First-principles data

With DFT (PBEsol), we obtain for CrB$_{2}$ in R-3m (biaxially strained by +2.4% in the (10-10) plane) an atomic volume of 8 A^3/atom. Experiment gives unstrained CrB2 (P6/mmm) a volume of 7.82 Å³/atom (diffraction).
With DFT (PBEsol), we obtain for Hf$_{3}$NbC$_{2}$Si$_{2}$ in P-6m2 a formation energy from the elements of -0.8 eV/atom.
With DFT (r2SCAN), we obtain for CsCl-type LaIn in Pm-3m a computed band-gap energy of 0.0 eV.
Calculations on Ti$_{2}$W$_{2}$AgCu$_{5}$ in P4mm with DFT (r2SCAN) yield a density of states within about 0.2 eV of the Fermi energy of 0.426 states/eV per atom, an electron spin polarization in an energy window around E$_{F}$ of 8.92 % and a largest atomic spin magnetic moment of 0.325 μB.
With DFT (LDA), we obtain for W2MoCo3 in Pmm2 (at 1.5 GPa) a density of states within about 0.2 eV of the Fermi energy of 1.143 states/eV per atom.
Calculations on CdZn4S2Se3 in I-4m2 with PET-OMat-S (machine-learned potential) yield a formation energy from the elements of -0.7 eV/atom.
Calculations on AlCu$_{11}$ in C2/m with PET-OMat-S (machine-learned potential) (remark: without LO-TO splitting) yield a highest optical phonon frequency at Γ of 292 1/cm.
Calculations on Fr4HgP2 in R-3m with PET-MAD-S 1.6 (machine-learned potential) yield a min. optical phonon freq. at Γ (imag. as negative) of 28.05 1/cm.
Calculations on SrMg$_{2}$La in Fm-3m with DFT (PBEsol) yield a density of states within about 0.2 eV of the Fermi energy of 1.086 states/eV per atom, a ⟨v$_{F}$⟩ of 2.994 10⁵ m/s, a G$_{H}$ of 17.94 GPa, a VRH-averaged elastic modulus E of 44.55 GPa, a C$_{11}$ of 40.28 GPa and a C$_{12}$ of 22.98 GPa.
With hybrid DFT (HSE06), we obtain for a 2D sheet of Ge$_{2}$SeTe (uniaxial strain of +3% parallel to the shortest primitive vector) a computed minimum direct band gap of 1.096 eV and a direction-averaged hole mass m$_{h}$ (harmonic mean) of 0.109 m0.
With rVV10, we obtain for C$_{34}$H$_{54}$Te$_{2}$ in P-1 (remark: doubtful: the cell isn't fully relaxed) an atomic volume of 8 A^3/atom.
With OFR2, we obtain for CoNi$_{2}$Al$_{3}$ in P4/mmm a formation energy from the elements of -0.6 eV/atom.
Calculations on Ti$_{5}$WRe$_{4}$ in P4/mmm (4 GPa) with DFT (PBEsol) yield a density of states within about 0.2 eV of the Fermi energy of 0.932 states/eV per atom, a G$_{H}$ of 74.70 GPa, a VRH-averaged elastic modulus E of 203.9 GPa, a C$_{11}$ of 367.1 GPa, a C$_{12}$ of 191.0 GPa and a C$_{13}$ of 200.5 GPa.
Calculations on W$_{2}$RuPt$_{2}$Si$_{4}$ in P3m1 with DFT (PBEsol) (remark: without LO-TO splitting) yield a highest optical phonon frequency at Γ of 354 1/cm.
Calculations on Ga$_{2}$SeTe$_{2}$ in Imm2 with WC yield a conduction-band effective mass of 0.12 m0.
With DFT (r2SCAN), we obtain for Mg2Co2Ga3 in C2/m a distance from gallium to the closest atom in its first coordination shell of 2.324 angstrom and a longest Ga bond length in the first coordination shell of 3.155 angstrom.
With DFT (PBEsol), we obtain for NaLuRhSb in P-43m a formation energy from the elements of -0.4 eV/atom.
With hybrid DFT (HSE06), we obtain for CsRbWO$_{4}$ in I-4 a computed minimum direct band gap of 5.704 eV, a G$_{H}$ of 2.79 GPa, a VRH-averaged elastic modulus E of 7.88 GPa, a C$_{11}$ of 22.69 GPa, a C$_{12}$ of 14.47 GPa and a C$_{13}$ of 12.97 GPa.
Calculations on Ta$_{2}$MnPd$_{9}$ in P4/mmm with hybrid DFT (HSE06) yield a net magnetization of 0.4 μ_B/atom.
With PET-OMat-S (machine-learned potential), we obtain for LiBa$_{2}$CuAs$_{2}$ in P-6m2 (remark: without LO-TO splitting) a highest optical phonon frequency at Γ of 368 1/cm.
With hybrid DFT (HSE06), we obtain for AuCuIn$_{2}$ in P-6m2 a computed band-gap energy of 0.0 eV.
Calculations on CaGe$_{2}$P$_{2}$ in R-3m (biaxially strained by +1.6% in the (0001) plane, cell otherwise fixed) with DFT (PBEsol) yield a density of states within about 0.2 eV of the Fermi energy of 0.082 states/eV per atom, a strain energy of 5.223 meV per atom and an average of the two in-plane principal stresses (tension taken as positive) of 2.671 GPa.
With SOGGA11-X, we obtain for KTlI2 in R-3m a computed minimum direct band gap of 5.274 eV, a G$_{H}$ of 6.05 GPa, a VRH-averaged elastic modulus E of 15.83 GPa, a C$_{11}$ of 20.90 GPa, a C$_{12}$ of 8.14 GPa and a C$_{13}$ of 11.64 GPa.
Calculations on CaLiAs in P-6m2 with DFT (PBEsol) yield a density ρ of 3.224 g/cm³, a mean nearest-neighbor separation of 2.688 angstrom, a lattice parameter a of 4.237 angstrom, a lattice parameter c of 4.039 angstrom and an average Li-site bond length (3 nearest neighbors) of 2.446 angstrom.